First-principles data

| compound | space group | case | measured | theory | remark | result |
|---|---|---|---|---|---|---|
| ordered Si₂.₅Ge₀.₅N₄ | Pm, no. 6 | -0.8% biaxial strain parallel to (100) | - | AM05 | - | m_e* 0.73 m_0 |
| B₂Co₃Gd | P6/mmm, no. 191 | -3% [0001] uniaxial strain | - | LDA (VWN) | - | density of states within about 0.2 eV of the Fermi energy 0.566 states/eV per atom; spin polarization around the Fermi energy -1.12 %; highest spin magnetic moment among all atomic sites 6.897 μ_B |
| MoS₆TiW | - | nanosheet, uniaxial strain of -1% in the sheet plane, transverse to the shortest primitive vector | - | PW91 | - | E_vac − E_VBM 6.20 eV |
| N₃Nb₂Ti | C2/m, no. 12 | - | - | r²SCAN | doubtful: it includes the strain energy of another functional's geometry | heat of formation -1.40 eV/atom |
| Bi3SbTe6 | R3m | -1% biaxial strain in the (0001) plane | - | PET-MAD-S 1.6+D3(BJ) (machine-learned potential) | - | strain-induced change in total energy 1.186 meV per atom; ⟨σ_∥⟩ (tension positive) -0.555 GPa |
| AlCu | P4/mmm, no. 123 | - | AlCu (C2/m): volume 14.03 Å³/atom (diffraction) | r²SCAN | - | average volume per atom 13.0 Å³ per atom |
| AlInO₄Zn | Imma, no. 74 | - | - | PBEsol | without LO-TO splitting | highest optical phonon frequency at Γ 646 cm^-1 |
| rock salt NNb | - | - | shear modulus 165 GPa (Voigt average of elastic constants measured by neutron scattering), Young's modulus 400 GPa (sound velocity), C11 608 GPa (295 K, neutron scattering), C12 134 GPa (295 K, neutron scattering) | r²SCAN | - | density of states within about 0.2 eV of the Fermi energy 0.472 states/eV per atom; average v_F 8.420 10⁵ m/s; Hill-averaged shear modulus G_H 118.8 GPa; modulus of elasticity (Hill average) 317.2 GPa; elastic constant C11 656.3 GPa; elastic constant C12 153.7 GPa |